PBE0@PBE run on rhombohedral InGaO3(0001) slab (#148), d_slab = 4.7 Å finished: valence band maximum below the vacuum level = 6.96 eV
r²SCAN+SOC run on tetragonal ThRh2Si2(100) slab (#139), d_slab = 4.1 Å finished: electron work function = 4.43 eV
r²SCAN+D3(BJ) run on Sb2Se2Te (R-3m) finished: average volume per atom = 28.7 Å^3/atom [experiment: Sb2Se2Te (R3m): volume 28.79 Å³/atom (diffraction)]
r²SCAN run on orthorhombic AlB2N2P(100) slab (#44), d_slab = 7.7 Å (remark: doubtful: it includes the strain energy of another functional's geometry) finished: surface energy σ = 1.40 J m-2
GGA-PBEsol run on CdMg4ZnO6 (P1) finished: mean separation ⟨d⟩ between magnesium and its 4 closest neighbors = 1.978 angstrom
HSE06@PBE run on Si2N2O, (110) film, about 9 Å thick, with As for the outermost N finished: conduction band minimum below the vacuum level = 4.45 eV
GGA-PBE run on orthorhombic NiAl7 (#69) finished: DOS within ~0.4 eV of EF = 0.379 states/eV per atom
PBE0 run on monoclinic ordered Ga0.2Al0.8Sb (#8), V_Al^{0} defect (site 1 of 4), 30-site supercell (remark: doubtful) finished: net spin magnetic moment per cell = 3 μ_B, largest atomic spin magnetic moment = 0.228 μ_B